- (1 0 0)-oriented cesium tetradecahydrononaborate surface (P-1, No. 2), outermost layer H (out of CsH), subsurface a half-occupied layer of H, a half-occupied layer of H, Cs (out of CsH) and B, from the bulk band edges: r2SCAN meta-GGA ionization potential 5.81 eV
- (0 0 1)-oriented Ca5Ag4Zn surface (P4/mmm, No. 123), outermost layer Ca, subsurface Zn: r2SCAN meta-GGA work function 2.93 eV
- CdAsP (I2_12_12_1, No. 24), S substituting for P (SP), in the growth limit that most favours this defect: r2SCAN with HSE06 band edges formation energy with Fermi level at valence band top (charge +1) 0.33 eV, formation energy with Fermi level at valence band top (charge 0) 1.46 eV, formation energy with Fermi level at valence band top (charge -1) 3.26 eV
- monoclinic hafnium dioxide, complex formed by Ba substituting for Hf and Ba substituting for Hf (BaHf–BaHf): HSE06 hybrid DFT (remark: the host may rearrange around Ba_Hf(0)) binding energy (positive if they attract) (Ba_Hf(0) + Ba_Hf(0) → Ba_Hf–Ba_Hf(0)) 1.97 eV
- zinc-blende SiGe (F-43m), Sb on Si's site next to interstitial O, an ordered alloy: HSE06 hybrid DFT transition level above valence band (+1/-1) 1.02 eV, transition level below conduction band (+1/-1) 0.07 eV
- (1 0 0)-oriented yttrium oxyfluoride surface (Pnma, No. 62), outermost layer F, subsurface Y, from the bulk band edges: HSE06 hybrid DFT ionization potential 8.01 eV
- strontium thiocyanate (C2/c, No. 15), Si substituting for N (SiN): HSE06 hybrid DFT transition level above valence band (+3/+2) 0.72 eV, transition level below conduction band (+3/+2) 4.29 eV, transition level above valence band (0/-1) 2.68 eV, transition level below conduction band (0/-1) 2.33 eV
- (0 0 1)-oriented CaV4O9 surface (P4/n, No. 85), outermost layer Ca, subsurface 4 O and 4 V, from the bulk band edges: r2SCAN+U electron affinity 1.98 eV
- alpha-quartz silicon dioxide (P3_221, No. 154), complex formed by Zr substituting for Si and C substituting for O (ZrSi–CO): PBE0 (remark: the host may rearrange around C_O–Zr_Si(+1)) transition level above valence band (+1/0) 3.62 eV
- antiperovskite Mn3CuN (Pm-3m), (110) surface, ending in half a plane of Mn over MnCuN: r2SCAN meta-GGA work function 3.55 eV
- wolframite-type magnesium tungsten oxide (P2/c, No. 13), O vacancy defect (VO), at (x, y, z) = (0.28, 0.39, 0.06), Wyckoff 4g: r2SCAN with HSE06 band edges (remark: further charges may be stable) emission width at 300 K (hole capture at charge +1) 0.69 eV
- anosovite-type tantalum(V) nitride, La substituting for Ta (LaTa), 8f site at (0, 0.13, 0.56), in equilibrium with the host's decomposition products: r2SCAN with HSE06 band edges formation energy with Fermi level at valence band top (charge +4) 1.19 eV, formation energy with Fermi level at valence band top (charge +3) 2.35 eV, formation energy with Fermi level at valence band top (charge +2) 3.51 eV, formation energy with Fermi level at valence band top (charge 0) 3.93 eV, formation energy with Fermi level at valence band top (charge -1) 5.79 eV, formation energy with Fermi level at valence band top (charge -2) 6.59 eV
- GeAs2O4 (P2_1/c, No. 14), interstitial As (As_i): r2SCAN with HSE06 band edges (remark: further charges may be stable) unpaired electrons (charge +3) 0.00, unpaired electrons (charge +2) 1, unpaired electrons (charge +1) 0.00, unpaired electrons (charge 0) 1, unpaired electrons (charge -1) 0.00, unpaired electrons (charge -3) 0.00
- cassiterite (stannic oxide), Na substituting for Sn (NaSn): r2SCAN with HSE06 band edges (remark: further charges may be stable) unpaired electrons (charge 0) 1, unpaired electrons (charge -1) 2, unpaired electrons (charge -2) 1, unpaired electrons (charge -3) 0.00
- orthorhombic GeS (Pnma), Al on Ge's site, in the growth that favours it most: r2SCAN+rVV10 with HSE06 band edges formation energy with Fermi level in mid gap 1.74 eV
- (11-20)-oriented 2H-silver ferrite surface, outermost layer AgFeO2, subsurface AgFeO2: r2SCAN+U surface energy 1.03 J/m²
- Cu2Ti0.75La0.25In (Fm-3m), random alloy: r2SCAN meta-GGA energy of formation -0.15 eV per atom
- Sc5AsS4 (Immm): r2SCAN meta-GGA nearest neighbours (Sc–S) 2.61 Å, nearest neighbours (Sc–As) 2.63 Å
- Cd3Se2S (Cc), interstitial S, in the growth that favours it most: r2SCAN+rVV10 with HSE06 band edges formation energy with Fermi level at valence band top (charge +2) 1.44 eV, formation energy with Fermi level at valence band top (charge +1) 1.30 eV, formation energy with Fermi level at valence band top (charge 0) 1.70 eV, formation energy with Fermi level at valence band top (charge -1) 4.29 eV, formation energy with Fermi level at valence band top (charge -2) 6.06 eV
- alpha-Al2O3 (R-3c), Ge on Al's site next to La on Al's site: PBE0 transition level above valence band (+3/+2) 0.44 eV, transition level above valence band (+2/+1) 0.84 eV, transition level above valence band (+1/-1) 6.01 eV
- BaSi2O2N2 (Pbcn, No. 60): r2SCAN meta-GGA volume 13.3 Å³ per atom [expt.: volume 13.27 Å³/atom (diffraction)]
- Mg2InSbN4 (Pmn2_1, No. 31): r2SCAN meta-GGA energy of formation -0.45 eV per atom
- MgSeO4 (Cmcm), N on O's site, site 8g at 0.25 0.47 0.25, in equilibrium with the phases into which the crystal would decompose: r2SCAN with HSE06 band edges (remark: further charges may be stable) formation energy with Fermi level at valence band top (charge 0) 5.06 eV, formation energy with Fermi level at valence band top (charge -1) 7.97 eV
- BaPdF4 (I4/mcm), (112) surface, ending in F over 2 F: r2SCAN meta-GGA outer atoms move out from slab middle (F) -0.18 Å